Simulation summary

The (11-20) surface of CuAl in R-3m (8.2 Å film) was studied in DFT-LDA, where its work function φ equals 4.7 eV. Within DFT (PBEsol), YCu2Ge2(1 0 0) in I4/mmm, #139 (8.0 Å film) is found to have a work function φ of 4.2 eV. A neutral W vacancy defect (site 2 of 2) in ordered W0.75Mo0.25 in P2/m, #10 (32-atom cell) was studied in DFT (PBEsol), where its N(E) within ~0.4 eV of EF equals 0.529 states/eV per atom. Within PET-OMat-S (machine-learned potential), ilmenite-type NaNbO3 in R-3, #148 is found to have a C44 of 24.79 GPa, a Poisson's ratio (Hill) of 0.289, a longitudinal wave velocity of the polycrystalline aggregate of 5.537 km/s, a speed of sound (shear waves, polycrystal) of 3.016 km/s and an elastic Debye temperature θD of 420.4 K. Within vdW-DF-cx, ordered Sn0.5Si0.5C in P-4m2, #115 is found to have a volume per atom of 13 A^3/atom. beta-PtI2(0 1 0) (12.8 Å film) was studied in DFT (PBE), where its IP equals 5.4 eV. Within PBEsol+D3(BJ), a neutral Ag vacancy in chalcopyrite AgGaS2 in I-42d (32-atom cell, from the pure elements) (remark: doubtful: it includes the strain energy of another functional's geometry) is found to have a formation energy E_f of 1.2 eV. An Al dopant on a Sn site in half-Heusler HfNiSn (1 in 8) was studied in r2SCAN meta-GGA, where its calculated largest spacing between adjacent energy levels near the Fermi level equals 0.511 eV and its calculated occupied-unoccupied gap equals 0.000 eV. Measurements on HfNiSn (half-Heusler, F-43m) find a band gap of 0.22 eV (approximate, undoped). A S dopant on a Cl site in cubic SrCl2 (1 in 16) was studied in r2SCAN meta-GGA, where its ΔE_sub equals 3.7 eV. Within DFT (PBEsol), SrCu2As2 in I4/mmm is found to have a lattice parameter along the a axis of 4.142 angstrom and a c lattice constant of 10.78 angstrom. Experiment gives it a = 4.272, c = 10.2 Å (ThCr2Si2-type tetragonal, 300 K, powder XRD). Within Tersoff (force field), CSi7 in Cm is found to have a volume per atom of 17 A^3/atom. Ti2VMoN2(1 0 0) in Imm2, #44 (4.0 Å film) was studied in DFT (PBEsol), where its N(E) within ~0.2 eV of EF equals 0.919 states/eV per atom.